Calculations on Li4NiZnSi2 [#164] with DFT (PBE) yield a mean atomic volume of 14.8 Å³ per atom.
With r2SCAN+D3(BJ), we obtain for SnPtS4 [#156] a mean atomic volume of 21.1 Å³ per atom.
Calculations on Sc2InN3 [#71] with DFT (LDA) yield a mean atomic volume of 11.3 Å³ per atom.
With DFT (LDA), we obtain for B1 TaC a mean atomic volume of 10.7 Å³ per atom. Experiment gives it a volume of 11.04 Å³/atom (diffraction).
With DFT (PBE), we obtain for Ti [#225] a mean atomic volume of 17.5 Å³ per atom. Measurements on Ti (P63/mmc) find a volume of 17.66 Å³/atom (diffraction).
With DFT (PBEsol), we obtain for delafossite AgInO2 [R-3m] (-2.4% biaxial strain in the (10-10) plane) a mean atomic volume of 14.3 Å³ per atom. Experimentally, unstrained AgInO2 (R-3m) has a volume of 14.63 Å³/atom (diffraction).
Calculations on Cd6PAs3 [#166] with DFT (PBE) yield a mean atomic volume of 26.3 Å³ per atom.
Calculations on Na3SbNi2O6 [#12] with PBE+U yield a mean atomic volume of 11.2 Å³ per atom.
Calculations on InSe [#140] with vdW-DF-C09 yield a mean atomic volume of 27.3 Å³ per atom.
Calculations on WTi3C4 [#166] (+0.8% (10-10) biaxial strain) with GFN1-xTB (tight binding) yield a mean atomic volume of 9.7 Å³ per atom.
Calculations on NbVO5 [Cm] (+1.5% biaxial strain in the (001) plane) with PET-OMAD-S (machine-learned potential) yield a mean atomic volume of 13.2 Å³ per atom.
Calculations on Cd3In [Immm] (+1.6% uniaxial strain along [100]) with PBE+D3(BJ) yield a mean atomic volume of 23.4 Å³ per atom.